DFT results

- Ag4MgSc3 (P4/mmm): DFT (PBEsol) net magnetization 0.00 μB/atom
- Ba2LuTaO6 (Fm-3m): r2SCAN0 net magnetization 0.00 μB/atom
- PbLi2GeS4 (I-42m): r2SCAN+rVV10 net magnetization 0.00 μB/atom
- L10 FeNi (P4/mmm): r2SCAN meta-GGA net magnetization 1.76 μB/atom [lab value: FeNi (alloy, Fm-3m): saturation moment per atom 1.64 μB (magnetic induction)]
- Bi6Al2Ca5 (Pbam): r2SCAN meta-GGA net magnetization 0.00 μB/atom
- NiV2O10S2 (P-1): r2SCAN+U net magnetization 0.00 μB/atom
- SnPtSc2 (Fm-3m): r2SCAN meta-GGA net magnetization 0.00 μB/atom
- Sc5S7 (C2/m): r2SCAN+rVV10 net magnetization 0.00 μB/atom
- Bi3TeS2 (P-3m1): r2SCAN+D4 net magnetization 0.00 μB/atom
- Pd2LaSi (Pnma): r2SCAN meta-GGA net magnetization 0.00 μB/atom
- CuCoHf2Ge2 (P21/m): r2SCAN meta-GGA net magnetization 0.00 μB/atom
- SmFe2Co2B (Cmm2): r2SCAN meta-GGA (remark: 4f moments left out) net magnetization 0.00 μB/atom [lab value: SmFe2Co2B (P6/mmm): saturation moment per atom 1 μB]